Calculated properties

Sr2MgH4F2 (C2/m, no. 12) by DFT-r2SCAN => D_calc 3.06 g/cm^3, cohesive energy of the solid 3.47 eV/atom
Ag2Rh4Ir6Sb8Te7Se9 (P3) by r²SCAN+rVV10 => D_calc 9.41 g/cm^3, E_compound − E_competing phases 40 meV atom⁻¹, cohesive energy of the solid 4.31 eV/atom, electronic DOS g(E_F) 0.04 per eV per atom
MnCoGa2 (Pnma, no. 62) by DFT-r2SCAN => net magnetic moment μ 0.00 μ_B/atom; vs expt.: MnCoGa2 (Fm-3m): saturation moment per atom 0.335 μB (5 K, magnetometry)
LiAg2Sb (I4/mmm, no. 139) by DFT-r2SCAN => heat of formation -0.21 eV/atom
V2C (Pnma, no. 62) by DFT-r2SCAN => bulk modulus B_0 245 GPa
FeRu3Si4 (R3, no. 146) by DFT-r2SCAN (remark: the magnetic order is undecided) => maximum magnetic moment on an individual atom 0.59 μ_B, saturation magnetisation μ_0M_s 0.01 T, E(lowest non-FM order) − E(FM) 1 meV per magnetic atom
Zr5AlSi2N (C2/c, no. 15), spin-orbit: if heavy by DFT-r2SCAN => line resistivity at 8 nm linewidth and 300 K (square cross-section, r2SCAN with any spin-orbit coupling correction) 122.4 μΩ cm
SrLaRhTiO6 (P21, no. 4) by revTPSS => heat of formation -2.70 eV/atom